Within DFT-r2SCAN, BeCdSe₂ (Pmn2₁, no. 31) (remark: doubtful) is found to have a harmonic average of the effective mass of holes over crystal directions of 0.757 m0. Within DFT-r2SCAN, RuCo₂Ni₂ (R-3m, no. 166) (+1.6% biaxial strain parallel to (0001), zero out-of-plane strain) is found to have a lowest zone-center optical phonon frequency (negative if imaginary) of 76.81 cm^-1. Cd₃HgS₂Se₂ (R3m, no. 160) was studied in DFT-r2SCAN, where its calculated minimum direct energy gap equals 0.609 eV. Y2CN2O2 (P-3m1) was studied in DFT-r2SCAN, where its volume per atom equals 13.9 A^3/atom. Within DFT-r2SCAN, cubic rhenium trioxide is found to have a ρ(300 K) of 5.9 μΩ-cm. Measurements on ReO3 (Pm-3m) find a resistivity of 10 μΩ cm (300 K). Cd4Zn2SSe5 (P3m1) was studied in DFT-r2SCAN, where its formation energy per atom equals -0.78 eV per atom. ZrO2 (P42/nmc) (-1% biaxial strain in the (100) plane) was studied in DFT-PBEsol, where its volume per atom equals 11.0 A^3/atom. Experiment gives unstrained ZrO2 (P42/nmc) a volume of 11.16 Å³/atom (diffraction). CsRb₂TlCl₆ (R3, no. 146) was studied in r2SCAN+SOC, where its volume per atom equals 37.4 A^3/atom. RhIn₂ (P4/mmm, no. 123) (at the lattice parameters of CoIn₂) was studied in BEEF-vdW, where its lowest zone-center optical phonon frequency (negative if imaginary) equals 93.59 cm^-1. RbCs₂As (Fm-3m, no. 225) was studied in DFT-PBEsol, where its calculated minimum direct energy gap equals 1.042 eV. AlNb₂C₂ (Immm, no. 71) was studied in r2SCAN+SOC, where its volume per atom equals 12.4 A^3/atom. half-Heusler ZrRuSb was studied in DFT-PBEsol, where its volume per atom equals 20.5 A^3/atom. Within DFT-PBEsol, GaSiP (R3m) is found to have a calculated minimum direct energy gap of 1.233 eV. Within HSE06+D3, GaCl₂Br (C2/m, no. 12) is found to have a calculated band gap E_g of 5.12 eV. W₄TiN₅ (P-6m2, no. 187) was studied in DFT-PBEsol, where its ρ(300 K) equals 62.6 μΩ-cm. Within DFT-r2SCAN, RbKTl₂Br₂Cl₂ (P2/m, no. 10) is found to have a max. Γ phonon freq. (computed cell) of 131.4 cm^-1 and an energy relative to the composition-weighted average of RbKTl₂Cl₄ and RbKTl₂Br₄ in their P2/m forms of 11.35 meV/atom. 3R-molybdenum diselenide (uniaxial [0001] strain of -0.8%) was studied in GFN1-xTB (tight binding) (remark: doubtful: it relaxed to a cell whose proportions differ from the given one's by over 8%), where its E_strain equals 0.263 meV/atom and its uniaxial tensile stress (negative in compression) equals -0.542 GPa. Within DFT-r2SCAN, ScTaO4 (P21/c) is found to have a theoretical density of 6.758 g/cc, an avg. NN distance r_NN of 1.990 Å, a cell parameter a of 5.706 Å, a b-axis lattice constant of 4.775 Å, a c-axis length of 5.677 Å and a lattice angle β of the conventional cell of 112.9 deg. Mg₆HgS₆Se (R3m, no. 160) was studied in DFT-r2SCAN, where its lowest zone-center optical phonon frequency (negative if imaginary) equals 22.23 cm^-1. Within MS-PBEl, MgCrBr6 (R-3) is found to have a density of states within about 0.2 eV of the Fermi energy of 0.535 states/eV per atom, a spin polarisation of the electronic states near the Fermi level of 86.91 % and a largest atomic spin magnetic moment of 2.763 μ_B. Cd₂Zn₂S₃Se (R3m, no. 160) was studied in DFT-PBEsol, where its incompressibility equals 65 GPa. Within PET-OMat-S (machine-learned potential), InGa2Se2 (R3m) is found to have an incompressibility of 40 GPa. wolframite-type magnesium molybdate was studied in DFT-HSE06, where its effective mass of electrons equals 1.68 m0. Ca₂LaY (P4mm, no. 99) was studied in HISS, where its volume per atom equals 41.0 A^3/atom. Within DFT-HSE06, Ba₃GeN (Pm-3m, no. 221) (remark: doubtful: it includes the strain energy of another functional's geometry) is found to have a formation energy per atom of -0.37 eV per atom. Within WC, ZrIrCoAl (F-43m) (+1.2% biaxial strain in the (001) plane) is found to have a density of states within about 0.2 eV of the Fermi energy of 0.355 states/eV per atom, a mean Fermi velocity ⟨v_F⟩ of 3.770 10⁵ m/s, a spin polarisation of the electronic states near the Fermi level of 73.39 % and a largest atomic spin magnetic moment of 0.973 μ_B. A15 Mo₃Ge (Pm-3n, no. 223) was studied in mBEEF, where its volume per atom equals 14.7 A^3/atom. BePbSb₂ (I-42d, no. 122) (+2% biaxial strain parallel to (100), zero out-of-plane strain) was studied in HSEsol, where its calculated band gap E_g equals 0.00 eV. Within PET-MAD-S 1.6 (machine-learned potential), Li₃Sc₃Ag₃Al₂Ga (Imm2, no. 44) ((001) in-plane biaxial strain of +0.5%) is found to have a volume per atom of 17.0 A^3/atom. Within DFT-PBEsol, Y3TaO7 (C2221) is found to have a formation energy per atom of -3.49 eV per atom. AgF₂ (silver(II) fluoride) (P2₁/c, no. 14) ((001) in-plane biaxial strain of +0.5%) was studied in DFT-PBEsol, where its longest Ag bond length in the first coordination shell equals 2.087 Å and its strain along the (001) plane normal equals -0.948 %. NaCaCdInBr₆ (R3, no. 146) was studied in DFT-PBEsol, where its polycrystalline shear wave velocity equals 1.334 km/s and its Debye temperature (elastic) equals 142.3 K.